{"compound": "tetragonal sodium perrhenate (NaReO4)", "space_group": "I41/amd", "method": "PBEsol", "lowest optical phonon at the zone centre (negative if imaginary) [cm⁻¹]": -58.49, "mean electronic relative permittivity": 2.515, "long-wavelength refractive index (mean over directions)": 1.586, "birefringence (extraordinary less ordinary index)": 0.016}
{"compound": "trigonal TaWS2Se2", "space_group": "P3m1", "system": "ε_biax = +1% in the (0001) plane", "method": "r2SCAN+D3(BJ)", "volume [Å³/atom]": 20}
{"compound": "beta-NaS", "space_group": "P63/mmc", "system": "+0.5% uniaxial strain along [0001]", "method": "PBE", "remark": "without LO-TO splitting", "highest zone-center phonon frequency [cm-1]": 432, "measured": "unstrained NaS (P63/mmc): highest zone-centre phonon 450 cm⁻¹ (powder, Raman)"}
{"compound": "cubic iron monoaluminide (FeAl)", "space_group": "Pm-3m", "system": "ε_biax = +1.6% in the (001) plane", "method": "PET-OMat-S (machine-learned potential)", "lowest optical phonon at the zone centre (negative if imaginary) [cm⁻¹]": 329.6}
{"compound": "ZnPbCl6", "system": "atomically thin sheet", "method": "PBEsol", "mean distance to the nearest neighbour [Å]": 2.463, "height between the outermost atoms [Å]": 2.877, "lattice constant a [Å]": 6.342, "mean distance from the Pb site to its 6 nearest neighbours [Å]": 2.548}
{"compound": "B2 AuMg", "space_group": "Pm-3m", "method": "PBE", "volume [Å³/atom]": 18, "measured": "volume 17.31 Å³/atom (diffraction)"}
{"compound": "tetragonal Sc2ZnPb", "space_group": "P4/mmm", "system": "[100] axis strained uniaxially by +4.5%", "method": "PBEsol", "remark": "without LO-TO splitting", "highest zone-center phonon frequency [cm-1]": 235}
{"compound": "B1 sodium bromide", "method": "PW91", "volume [Å³/atom]": 27, "measured": "volume 26.65 Å³/atom (305 K, diffraction)"}
{"compound": "PtPdSi2", "space_group": "Pmc21", "system": "+3.6% biaxial strain in the (010) plane", "method": "r2SCAN", "volume [Å³/atom]": 16}
{"compound": "monoclinic TiIr3O8", "space_group": "C2/m", "method": "SevenNet-l3i5 (machine-learned potential)", "lowest optical phonon at the zone centre (negative if imaginary) [cm⁻¹]": 110.7}
{"compound": "tetragonal BHfN2Cl", "space_group": "I-4m2", "method": "vdW-DF-cx", "mean electron effective mass [m_e]": 1.22}
{"compound": "rhombohedral MnCoTi2O6", "space_group": "R3", "method": "PBE", "density of states within about 0.2 eV of the Fermi level [states/eV per atom]": 0.377, "spin polarisation near the Fermi level [%]": 97.03, "largest spin moment on one atom [μB]": 3.642}
{"compound": "trigonal SnSSe", "space_group": "P3m1", "method": "PBE+D3(BJ)", "volume [Å³/atom]": 24}
{"compound": "rhombohedral ordered Ge0.9Si0.1", "space_group": "R3m", "method": "r2SCAN", "calculated band gap [eV]": 0.5}
{"compound": "rhombohedral sodium niobium oxide (NaNbO3)", "space_group": "R3m", "system": "ε_biax = +0.8% in the (0001) plane", "method": "r2SCAN", "calculated band gap [eV]": 2.8, "measured": "unstrained NaNbO3 (Pbcm): band gap 3.4 eV (approximate typical value)"}
{"compound": "cubic BTO", "method": "HSE03", "calculated smallest direct gap [eV]": 2.935, "measured": "band gap 3.41 eV (thermal gap from high-temperature equilibrium conductivity (above 600 C), conductivity minimum vs PO2)"}
{"compound": "CaH4ZnO4", "system": "atomically thin sheet, +0.5% in-plane biaxial strain", "method": "WC", "ionization energy [eV]": 4.4}
{"compound": "cubic SrTl", "space_group": "Pm-3m", "method": "PBE", "remark": "doubtful", "volume [Å³/atom]": 35, "measured": "volume 32.58 Å³/atom (diffraction)"}
{"compound": "orthorhombic ZnNi2O4", "space_group": "Imma", "system": "[100] axis strained uniaxially by -1.5%", "method": "MACE-MPA-0 (machine-learned potential)", "remark": "doubtful", "volume [Å³/atom]": 10}
{"compound": "trigonal PtMoTe4", "space_group": "P-3m1", "method": "rev-vdW-DF2", "volume [Å³/atom]": 26}
{"compound": "NaTiNi2F10", "space_group": "Fdd2", "method": "PBE+U", "largest spin moment on one atom [μB]": 1.630}
{"compound": "orthorhombic ordered Ge0.25Si0.75O2", "space_group": "Immm", "method": "rigid-ion Morse (force field)", "remark": "without LO-TO splitting", "highest zone-center phonon frequency [cm-1]": 1035}
{"compound": "monoclinic PdTeSe", "space_group": "C2/m", "method": "PBE", "volume [Å³/atom]": 23}
{"compound": "TaHfC2", "space_group": "C2/m", "method": "PBEsol", "calculated band gap [eV]": 0.0}
{"compound": "PdNi", "space_group": "Pmmn", "system": "no spin", "method": "r2SCAN", "remark": "doubtful", "density of states within about 0.4 eV of the Fermi level [states/eV per atom]": 1.883}
{"compound": "orthorhombic ordered Sn0.25Ge0.25Si0.5O2", "space_group": "Cmm2", "system": "ε_biax = -2% in the (001) plane", "method": "PBE", "mean electron effective mass [m_e]": 0.29}
{"compound": "CdNi2Cl6", "system": "sheet", "method": "PBE", "net magnetic moment [μB/atom]": 0.4}
{"compound": "hcp gold", "space_group": "P63/mmc", "system": "ε_biax = -0.8% in the (11-20) plane", "method": "PBE+D3", "density of states within about 0.2 eV of the Fermi level [states/eV per atom]": 0.308, "mean Fermi velocity [10⁵ m/s]": 12.13, "mean in-plane stress, positive in tension [GPa]": 0.002}
{"compound": "orthorhombic PbFe2OS2", "space_group": "Pmmn", "method": "LDA", "remark": "doubtful: it includes the strain energy of another functional's geometry", "formation energy [eV/atom]": -0.7}
{"compound": "monoclinic LaY5Ta2O14", "space_group": "C2/m", "method": "PBEsol", "mean electron effective mass [m_e]": 1.87}
{"compound": "hexagonal SrPtSb", "space_group": "P-6m2", "system": "ε_biax = +1.5% in the (0001) plane", "method": "r2SCAN", "calculated band gap [eV]": 0.0}
{"compound": "orthorhombic Cu2HOI", "space_group": "Pnma", "method": "HSE06", "calculated smallest direct gap [eV]": 2.316}